Benchmark for C14H18 (P21/c)

Volume. Calculations give 8.02 Å³/atom with r²SCAN+rVV10. Experiment gives 8.65 Å³/atom (diffraction).